DFT results

When the (101) face of Hf4TiZn5 (P4/mmm) (9.5 Å film) is calculated with BEEF-vdW, the electron work function is 4.17 eV.
When WSi4C5 (R3m) is calculated with HSE06 hybrid DFT (remark: doubtful: the cell's symmetry or starting geometry may have kept it from a lower structure), the electronic density of states near the Fermi level (within about 0.4 eV) is 0.181 states/eV per atom.
When CuMnSeTe (Cm) is calculated with r2SCAN meta-GGA, the electronic density of states near the Fermi level (within about 0.4 eV) is 0.495 states/eV per atom and the largest atomic spin magnetic moment is 4.299 μ_B.
We ran r2SCAN meta-GGA on neutral Cu_Al (next to 3 Ag and 9 Al) in Ag3Cu2Al3 (P3m1) (32-atom cell) and found that its mean outward relaxation of the nearest neighbours around the defect is -0.021 Å and its maximum change in position of a host atom is 0.050 Å.
When SrRhO6I (P312) is calculated with GGA-PBEsol, the electron effective mass is 1.13 m_0.
We ran rev-vdW-DF2 on Sb_Ta (13-fold site) in Ta2Se (P4/nmm) (6.25% Sb) (remark: doubtful: the average over energy may be far from the value at the Fermi level itself, and can even change the other way) and found that its electronic density of states near the Fermi level (within about 0.4 eV) is 0.468 states/eV per atom.
When a 2D sheet of SnPtS2Se2 (Cm) (4 layers) is calculated with DFT-LDA (remark: doubtful), the electron work function is 4.84 eV.
We ran r2SCAN meta-GGA on Ge substituting for Si in Ba2SiS4 (Ama2) (1 in 4) and found that its a is 10.18 Å, its lattice parameter b is 10.67 Å, its c lattice constant is 7.426 Å, its avg. dopant–NN distance (4 neighbors) is 2.228 Å and its atomic volume change ΔΩ/Ω0 is 0.578 %.
We ran r²SCAN-L on Pd4CuNiIn6 (I4/mmm) (remark: doubtful: it includes the strain energy of another functional's geometry) and found that its enthalpy of mixing ΔH_mix from the P4/mmm end members Pd2CuIn3 and Pd2NiIn3 is -0.308 meV/atom.
We ran r2SCAN meta-GGA on Heusler Co2MnGa (Fm-3m) and found that its a is 5.677 Å. When it is measured, a = 5.767 Å.
When the (100) face of LaHf2Ir2 (I4/mmm) (6.7 Å film) is calculated with vdW-DF, the calculated VBM–CBM gap is 0.00 eV.
We ran r²SCAN+D3(BJ) on a sheet of Ta3TeI7 (P63mc) (1 layer) (remark: doubtful) and found that its electron affinity χ is 4.51 eV.
We ran r2SCAN meta-GGA on Hf3SiC (Cmcm) and found that its enthalpy of formation is -0.89 eV atom⁻¹.
When a neutral Li interstitial in ZrSnS3Te (P3m1) (24-atom cell) is calculated with r2SCAN meta-GGA, the electronic density of states near the Fermi level (within about 0.4 eV) is 0.246 states/eV per atom.
When Zr2PdAl3 (P63/mmc) is calculated with PET-OMat-S (machine-learned potential), the modulus of rigidity (Hill average) is 74.76 GPa, the Young's modulus E in the Hill approximation is 185.4 GPa, the elastic stiffness constant C11 is 218.0 GPa, the elastic stiffness constant C12 is 53.82 GPa, the elastic stiffness constant C13 is 79.92 GPa and the elastic stiffness constant C33 is 206.3 GPa.
We ran LAK on La3RhAl3Ge2 (P31m) and found that its electronic density of states near the Fermi level (within about 0.4 eV) is 0.371 states/eV per atom.